According to PET-OMat-S (machine-learned potential), Al1 Ga1 In2 N4 [P3m1] (ordering with P3m1 symmetry, 30% of pairs unlike) has a volume of 13.6 Å³/atom.
According to PET-MAD-S 1.6 (machine-learned potential), Ge4 Ti1 V1 [F222] (uniaxial [100] strain of -1.6%) has a volume of 14.9 Å³/atom.
According to SevenNet-0 (machine-learned potential), Ag1 In2 Sn2 [I4mm] has a volume of 25.7 Å³/atom.
According to DFT-PBEsol, tetragonal SrSnO3 [I4/mcm] (at 2.5 GPa) has a volume of 13.1 Å³/atom. Experimentally, SrSnO3 (Pnma) at ambient pressure has a volume of 13.07 Å³/atom (diffraction).
At the DFT-PBE level, Ga4 Mn4 Y3 [Immm] shows a volume of 18.9 Å³/atom.
According to MACE-MPA-0 (machine-learned potential), SrFe2HfO6 [R3] (+3% biaxial strain in the (0001) plane) has a volume of 12.7 Å³/atom.
At the EAM (force field) level, V [Im-3m] (at 2.5 GPa) shows a volume of 13.7 Å³/atom. Experimentally, V (Im-3m) at ambient pressure has a volume of 13.82 Å³/atom (diffraction).
According to DFT-r2SCAN, Ba3ZrTi2O9 [Pmm2] (-1% uniaxial strain along [001]) has a volume of 13.6 Å³/atom.
At the PET-MAD-S 1.6 (machine-learned potential) level, Ge1 O8 Pb2 Si1 [Cmm2] shows a volume of 11.1 Å³/atom.
At the PET-MAD-S 1.6 (machine-learned potential) level, Al1 As2 Bi2 Ga3 [Pm] (biaxial ε_∥ = -1%, (001) plane) shows a volume of 26.8 Å³/atom.
According to DFT-PBEsol, rocksalt LaN [Fm-3m] has a volume of 18.1 Å³/atom. Experiment gives it a volume of 18.50 Å³/atom (diffraction).
According to PET-OMAD-S (machine-learned potential), Ge1 Si1 Te8 Zr2 [Pmmm] has a volume of 30.4 Å³/atom.
At the DFT-PBE level, Ge3 N4 [I-43d] shows a volume of 11.7 Å³/atom.
At the SCAN level, Al2 Ca1 O6 Zr1 [P4/mmm] shows a volume of 9.7 Å³/atom.
At the MACE-MPA-0+D3(BJ) (machine-learned potential) level, Sc2InAl2N5 [I4/mmm] (+2% uniaxial strain along [001]) shows a volume of 10.7 Å³/atom.
According to DFT-PBEsol, NaLuO2 [R-3m] has a volume of 13.0 Å³/atom.